First-principles data

We ran r²SCAN on MoSi35C36 in P3m1 and found that its largest site-resolved magnetic moment is 0.94 Bohr magnetons, its saturation magnetization is 0.00 T and its energetic preference for ferromagnetism over the lowest-lying alternative ordering is -5 meV per magnetic atom.

When Ni2 Pt3 Sr1 in P6/mmm is calculated with r²SCAN, the largest site-resolved magnetic moment is 0.54 Bohr magnetons, the saturation magnetization is 0.00 T, the absolute value of the spin polarization at E_F is 0.00 % and the energetic preference for ferromagnetism over the lowest-lying alternative ordering is -17 meV per magnetic atom.

When Co47 Ga16 Nb1 in Fmm2 is calculated with r²SCAN, the largest site-resolved magnetic moment is 2.19 Bohr magnetons, the saturation magnetization is 1.23 T, the absolute value of the spin polarization at E_F is 48 % and the energetic preference for ferromagnetism over the lowest-lying alternative ordering is 32 meV per magnetic atom.

When Cu1 Ge2 O8 Tm2 in Cm is calculated with HSE (remark: 4f moments left out), the largest site-resolved magnetic moment is 0.73 Bohr magnetons, the saturation magnetization is 0.00 T and the energetic preference for ferromagnetism over the lowest-lying alternative ordering is -1 meV per magnetic atom.

When Mg1 Ti3 in Pm3̄m is calculated with r²SCAN, the largest site-resolved magnetic moment is 0.93 Bohr magnetons, the saturation magnetization is 0.00 T, the absolute value of the spin polarization at E_F is 0.00 % and the energetic preference for ferromagnetism over the lowest-lying alternative ordering is -38 meV per magnetic atom.

When Mg1 Mo2 O10 P2 in P1 is calculated with r2SCAN+U, the largest site-resolved magnetic moment is 1.46 Bohr magnetons, the saturation magnetization is 0.00 T and the energetic preference for ferromagnetism over the lowest-lying alternative ordering is -1 meV per magnetic atom.

In the lab, SrFeO3 (Pm-3m) shows an ordered moment of 2.7 μB (cubic perovskite, for Fe, 77 K, stoichiometric, helical order) and a saturation moment per atom of 0.7 μB (in a saturating field, 4 K, pulsed-field magnetization along [111]). When cubic SrFeO3 in Pm-3m is calculated with BEEF-vdW, the largest site-resolved magnetic moment is 2.81 Bohr magnetons, the saturation magnetization is 0.72 T, the absolute value of the spin polarization at E_F is 21 % and the energetic preference for ferromagnetism over the lowest-lying alternative ordering is 64 meV per magnetic atom.

When Ge1 Ti2 Zr1 in P4₂/n is calculated with r²SCAN, the largest site-resolved magnetic moment is 0.79 Bohr magnetons, the saturation magnetization is 0.00 T, the absolute value of the spin polarization at E_F is 0.00 % and the energetic preference for ferromagnetism over the lowest-lying alternative ordering is -45 meV per magnetic atom.

When Ca1 Cs1 Fe4 P4 in P4/mmm is calculated with r²SCAN, the largest site-resolved magnetic moment is 2.22 Bohr magnetons, the saturation magnetization is 0.00 T, the absolute value of the spin polarization at E_F is 0.00 % and the energetic preference for ferromagnetism over the lowest-lying alternative ordering is -110 meV per magnetic atom.

When Sr2TaO4 in I4/mmm is calculated with r²SCAN, the largest site-resolved magnetic moment is 0.22 Bohr magnetons, the saturation magnetization is 0.00 T, the absolute value of the spin polarization at E_F is 0.00 % and the energetic preference for ferromagnetism over the lowest-lying alternative ordering is -16 meV per magnetic atom.

When Be4 Hf1 Mo1 in F4̄3m is calculated with r²SCAN, the largest site-resolved magnetic moment is 0.71 Bohr magnetons, the saturation magnetization is 0.23 T, the absolute value of the spin polarization at E_F is 52 % and the energetic preference for ferromagnetism over the lowest-lying alternative ordering is 23 meV per magnetic atom.

When Ba3 Ni2 O7 in I4/mmm is calculated with r²SCAN (remark: the magnetic order is undecided), the largest site-resolved magnetic moment is 0.75 Bohr magnetons, the saturation magnetization is 0.11 T, the absolute value of the spin polarization at E_F is 57 % and the energetic preference for ferromagnetism over the lowest-lying alternative ordering is -0.1 meV per magnetic atom.